Simulation summary

Calculations on rhombohedral InGaSbAs in No. 160 with r2SCAN yield a density of states within about 0.2 eV of the Fermi level of 0.035 states/eV per atom.
With PBEsol, we obtain for Ti4HgPbC2 in P-6m2 (+0.5% biaxial strain in the (11-20) plane) a density of states within about 0.2 eV of the Fermi level of 0.411 states/eV per atom, an energy relative to the unstrained cell of 0.675 meV/atom and a mean in-plane stress, positive in tension of 1.460 GPa.
With PBEsol, we obtain for monoclinic Ta2NbGe3Si3 in No. 5 ([100] axis strained by +1.5%, remaining dimensions unchanged) a density of states within about 0.2 eV of the Fermi level of 0.367 states/eV per atom, an energy relative to the unstrained cell of 3.270 meV/atom and a uniaxial stress, positive in tension of 4.757 GPa.
Calculations on rhombohedral In2CO in No. 160 with PBE yield a density of states within about 0.2 eV of the Fermi level of 0.209 states/eV per atom.
With PBEsol, we obtain for rhombohedral VGe2Sb in No. 160 a density of states within about 0.2 eV of the Fermi level of 0.748 states/eV per atom and a mean Fermi velocity of 2.509 10⁵ m/s.
With r2SCAN, we obtain for hexagonal BiSe in No. 194 (remark: doubtful) a density of states within about 0.2 eV of the Fermi level of 0.532 states/eV per atom and a mean Fermi velocity of 6.927 10⁵ m/s.
Calculations on ZrSnSe4 in P2/m (on the lattice of ZrSnS4) with PBE+D3(BJ) yield a density of states within about 0.2 eV of the Fermi level of 0.212 states/eV per atom.
With r2SCAN, we obtain for a sheet of TaMoO4 (-0.75% biaxial strain in its plane) a density of states within about 0.2 eV of the Fermi level of 0.292 states/eV per atom.
Calculations on tetragonal Mn2IrPd in No. 123 with PBE (remark: not the ground state) yield a density of states within about 0.2 eV of the Fermi level of 0.726 states/eV per atom, a mean Fermi velocity of 3.129 10⁵ m/s, a spin polarisation near the Fermi level of 45.59 % and a largest spin moment on one atom of 3.752 μB.
Calculations on rhombohedral Ta2MoVC4 in No. 166 ((0001) biaxial strain, ε = +1%) with PBEsol yield a density of states within about 0.2 eV of the Fermi level of 0.359 states/eV per atom, an energy relative to the unstrained cell of 3.853 meV/atom and a mean in-plane stress, positive in tension of 6.232 GPa.
Calculations on tetragonal ordered AlAs0.5Sb0.5 in No. 123 (at 4 GPa) with TPSS yield a density of states within about 0.2 eV of the Fermi level of 0.492 states/eV per atom.
Calculations on orthorhombic NiGe in No. 62 ([100]–[010] shear strain: +1.12%) with PBE yield a density of states within about 0.2 eV of the Fermi level of 0.277 states/eV per atom.
With LDA, we obtain for rhombohedral CoSnSb2 in No. 160 a density of states within about 0.2 eV of the Fermi level of 0.819 states/eV per atom and a mean Fermi velocity of 4.247 10⁵ m/s.
With PBEsol, we obtain for C15 ZrMo2 in Fd-3m a density of states within about 0.2 eV of the Fermi level of 0.545 states/eV per atom.
With rev-vdW-DF2, we obtain for bcc Sr a density of states within about 0.2 eV of the Fermi level of 1.736 states/eV per atom, a mean Fermi velocity of 2.732 10⁵ m/s and an energy relative to the fcc structure of 25.73 meV/atom.
With MS2, we obtain for B2 RuAl in No. 221 a density of states within about 0.2 eV of the Fermi level of 0.809 states/eV per atom and a mean Fermi velocity of 5.345 10⁵ m/s.
With PBE, we obtain for AuNbCSn in P3m1 (at 0.5 GPa) (remark: doubtful) a density of states within about 0.2 eV of the Fermi level of 0.527 states/eV per atom.
With WC, we obtain for W5Mo3 in P2 (at 16 GPa) a density of states within about 0.2 eV of the Fermi level of 0.497 states/eV per atom.
With BLYP, we obtain for bcc Fe in Im-3m a density of states within about 0.2 eV of the Fermi level of 1.034 states/eV per atom, a mean Fermi velocity of 3.661 10⁵ m/s, a spin polarisation near the Fermi level of 18.67 % and a largest spin moment on one atom of 2.399 μB. In experiments on it, the ordered moment is 2.18 μB (for Fe, spin moment, 3d plus 4s, neutron diffraction).
Calculations on CrB-type HfAl in No. 63 with r2SCAN yield a density of states within about 0.2 eV of the Fermi level of 0.514 states/eV per atom, a mean Fermi velocity of 5.194 10⁵ m/s and a melting point of 1841 K. Experiment gives it a melting point of 2073 K (congruent melting point from the assessed Al-Hf phase diagram).
With PBE, we obtain for tetragonal VTiCN in No. 123 ([001] axis strained by +2%, remaining dimensions unchanged) a density of states within about 0.2 eV of the Fermi level of 0.552 states/eV per atom and a mean Fermi velocity of 4.768 10⁵ m/s.
Calculations on SnSi2CGe2 in Imm2 (-1% biaxial strain in the (001) plane) with PBEsol (remark: doubtful: the k-mesh, or the interpolation on it, may be too coarse) yield a density of states within about 0.2 eV of the Fermi level of 0.239 states/eV per atom.
With r2SCAN, we obtain for Cr3TlB4 in Pmmm a density of states within about 0.2 eV of the Fermi level of 0.509 states/eV per atom, a spin polarisation near the Fermi level of 40.91 % and a largest spin moment on one atom of 2.623 μB.
With PBE, we obtain for trigonal HfMoN2 in No. 164 ((0001) biaxial strain, ε = +1.5%) (remark: doubtful) a density of states within about 0.2 eV of the Fermi level of 0.330 states/eV per atom and a mean Fermi velocity of 3.380 10⁵ m/s.
With r2SCAN, we obtain for monoclinic RuCoNi in No. 12 (-1.5% uniaxial deformation along [010]) a density of states within about 0.2 eV of the Fermi level of 1.154 states/eV per atom, a spin polarisation near the Fermi level of -25.02 % and a largest spin moment on one atom of 1.926 μB.
Calculations on hexagonal WReTe4 in No. 187 (at 1.5 GPa) with r2SCAN yield a density of states within about 0.2 eV of the Fermi level of 0.567 states/eV per atom.
Calculations on SnSi3CGe3 in Pmm2 (-3.6% biaxial strain in the (001) plane) with LDA yield a density of states within about 0.2 eV of the Fermi level of 0.165 states/eV per atom.
Calculations on tetragonal SrAl2PbO6 in No. 123 (at 4 GPa) with PW91 yield a density of states within about 0.2 eV of the Fermi level of 0.630 states/eV per atom.
Calculations on a nanosheet of NbTe2 (with the lattice vectors of MoTe2) with LDA yield a density of states within about 0.2 eV of the Fermi level of 1.223 states/eV per atom.
Calculations on tetragonal ordered Cd0.5Hg0.5Se in No. 123 with LAK yield a density of states within about 0.2 eV of the Fermi level of 0.285 states/eV per atom and a mean Fermi velocity of 4.662 10⁵ m/s.
Calculations on trigonal GePbCSn in No. 156 ((0001) biaxial strain, ε = +3%) with RPBE yield a density of states within about 0.2 eV of the Fermi level of 0.266 states/eV per atom, an energy relative to the unstrained cell of 14.62 meV/atom and a mean in-plane stress, positive in tension of 2.864 GPa.
With PBE, we obtain for monoclinic CrPtTe4 in No. 10 (at 2 GPa) a density of states within about 0.2 eV of the Fermi level of 0.351 states/eV per atom, a spin polarisation near the Fermi level of 10.42 % and a largest spin moment on one atom of 3.322 μB.